Simulation summary

- ZnK₂Te₂ [C2/c, no. 15], neutral Zn vacancy defect (Vac_Zn), cell size N_atoms = 30: r2SCAN average displacement of first-nearest-neighbor atoms away from the defect site 0.056 Å, max. displacement of host atoms 0.212 Å
- BaN₃Cl [P2₁/m, no. 11], N-site C (C_N) (3-fold site), site fraction 1/18: DD-PBE0 (remark: doubtful) computed widest gap in the density of states around EF 3.496 eV
- SnPt₂Sr₂ [C2/c, no. 15], (010) facet, film 8.9 angstroms in thickness: mBEEF (remark: doubtful: it includes the strain energy of another functional's geometry) surface energy per unit area 0.95 J m-2
- LaScO3 [R-3]: r2SCAN elastic stiffness c44 48.07 GPa, Poisson's ratio from the Hill-averaged bulk and shear moduli 0.343, polycrystalline longitudinal elastic wave velocity vl 6.134 km s⁻¹, polycrystalline shear wave velocity 2.997 km s⁻¹, θD from the mean sound velocity 412.3 K
- Mo₃Nb [Fm-3m, no. 225], (110) facet, film 4.5 angstroms in thickness: HSE06 electron work function 4.32 eV
- AlIn₆As₄Sb₃ [R3m, no. 160], neutral Sb vacancy defect (Vac_Sb) (next to 1 Al and 3 In), 42-atom simulation cell, with respect to the elemental phases: vdW-DF3-opt1 (remark: doubtful: it includes the strain energy of another functional's geometry) formation enthalpy 2.00 eV
- ZnMg₂O₃ [P-3m1, no. 164], neutral O vacancy defect (Vac_O) (next to 6 Mg), 24-atom simulation cell, with respect to the elemental phases: r2SCAN formation enthalpy 7.46 eV
- Ti2AlSn [P4/mmm], neutral Al vacancy, 32-atom cell, from the pure elements: PBEsol formation enthalpy 1.95 eV
- Ga₂Cu₃Pd₄ [P-3m1, no. 164]: r2SCAN lattice parameter along the a axis 4.204 Å, lattice constant c 7.929 Å, ρ_calc 10.34 g/cm^3, avg. NN distance rNN 2.535 Å, shortest interatomic distance 2.490 Å
- Cu2InSn [Pmmn]: r²SCAN+D3(BJ) D(E) averaged from about 0.2 eV below to about 0.2 eV above EF 0.318 states/eV per atom
- Cu4ZnCdGe2S4Te4 [P1]: MACE-MPA-0 (machine-learned potential) Hill shear modulus 18.84 GPa, isotropic Young's modulus in the Voigt–Reuss–Hill (VRH) scheme 50.23 GPa, maximum zone-centre phonon frequency ω_max of the modelled cell 296.4 cm⁻¹, Poisson's ratio from the Hill-averaged bulk and shear moduli 0.333, polycrystalline longitudinal elastic wave velocity vl 3.791 km s⁻¹, polycrystalline shear wave velocity 1.897 km s⁻¹
- 2H-NbSe₂: r²SCAN+D3(BJ) (remark: doubtful: a label or description may not fit the structure that was computed) lattice constant c 12.91 Å [experiment: a = 3.446, c = 12.554 Å (powder X-ray diffraction)]